First-principles data

| crystal | symmetry | system | measured | theory | remark | total (electronic + ionic) dielectric constant |
|---|---|---|---|---|---|---|
| monoclinic Ba2 Bi2 O2 S3 | C2/m | (100) in-plane biaxial strain of -2.25% | - | DFT (r2SCAN) | - | 41.7 |
| cubic ordered Li₃Sb₀.₂₅As₀.₇₅ | Pm-3m | - | - | DFT (PBEsol) | doubtful | 21.7 |
| pyrite-type GeO₂ | - | - | GeO2 (P42/mnm): static permittivity = 14.5 (single crystal, in the basal plane, infrared reflectance) | DFT (r2SCAN) | - | 17.8 |
| tetragonal K1 Po1 Rb1 | I-4m2 | - | - | r2SCAN+D3(BJ)-ATM | - | 5.7 |